Computed values

Ni5SbSe2 [I4/mmm]
functional: derived from a Pourbaix diagram (r2SCAN, with tabulated energies of ions and oxides)
largest driving force per Ni atom to decompose in water at pH 14 from −0.2 to 0.2 V: 0.17 eV